First-principles data

Within B3LYP, Mg4Nb2O9 in P-3c1 (remark: of the electrons alone, at long wavelengths) is found to have a refractive index of 1.91 and a birefringence of 0.0208.
Ba4B11O20F in Cmc21 (on the r2SCAN structure) was studied in B3LYP, where its calculated least direct gap equals 7.00 eV.
Experiment gives Mo (Im-3m) a bulk modulus of 262 GPa (bcc, 298 K, from elastic constants). Mo was studied in revPBE+D3, where its bulk modulus equals 286 GPa.
Experiment gives NaCl (Fm-3m) a highest zone-centre phonon of 164 cm⁻¹ (film, far-infrared transmission). rock-salt NaCl in Fm-3m was studied in HSE06+D3 (remark: without LO-TO splitting), where its highest zone-center phonon frequency equals 188 cm⁻¹.
Experiment gives Mo2N (fcc, Fm-3m) a Young's modulus of 401 GPa (film, nanoindentation). Within DFT-r2SCAN, Mo2N in I41/amd is found to have an isotropic shear modulus of 94.5 GPa, an isotropic Young's modulus of 258 GPa, an isotropic Poisson's ratio of 0.365, an elastic constant C11 of 565 GPa, an elastic constant C12 of 161 GPa and an elastic constant C13 of 252 GPa.
In experiments on EuTe (Fm-3m), the ordered moment is 6.94 μB (NaCl type, for Eu, extrapolated to 0 K). Within DFT-r2SCAN, rock-salt EuTe is found to have a spin moment of Eu of 6.89 μB.
As measured, InN (P63mc) has a zone-centre TO phonon of 476 cm⁻¹ (hexagonal). Within HSE06+D3, InN (indium nitride) (remark: the highest polar mode's) is found to have a TO phonon at Γ of 494 cm⁻¹.
In experiments on PbCrO4 (P21/c), the bulk modulus is 57 GPa (powder, 295 K, X-ray diffraction in a diamond cell). Within B3LYP, Reuss's bound, as under hydrostatic pressure, crocoite (PbCrO4) is found to have a bulk modulus of 23 GPa.
As measured, Tl3AsS4 (Pnma) has a band gap of 1.8 eV. orthorhombic Tl3AsS4 in Pnma, no. 62 was studied in DFT (LDA), where its calculated least direct gap equals 0.98 eV.
When CdS (P63mc) is measured, the volume is 25.12 Å³/atom (diffraction). wurtzite CdS in P63mc was studied in MACE-MPA-0 (a learned potential that was trained on PBE), at its own relaxed structure and not DFT's, where its volume equals 26.3 Å³ per atom.
alpha-VIr in Cmmm was studied in BLYP, where its spin moment of V equals 0.00 μB.
As measured, Mg3Cd (P63/mmc) has a = 6.31, c = 5.08 Å (D0_19). hexagonal Mg-Cd compound Mg3Cd in P6_3/mmc, no. 194 was studied in vdW-DF3-opt2, where its lattice constant a equals 6.254 Å and its lattice constant c equals 5.062 Å.